- Ba4SeS2Te in #47: DFT-r2SCAN V/N 37 Å3/atom
- rubidium scandium oxide (RbScO2) in #194, at 3 GPa: DFT (LDA) V/N 14 Å3/atom [experiment: RbScO2 (P63/mmc) at ambient pressure: volume = 14.63 Å³/atom (diffraction)]
- Al-Zn compound AlZn3 in #166, -3% biaxial strain parallel to (0001): DFT-r2SCAN V/N 15 Å3/atom
- ordered Hf0.5Ti0.5Se2 in #10, at 2 GPa: DFT (LDA) V/N 21 Å3/atom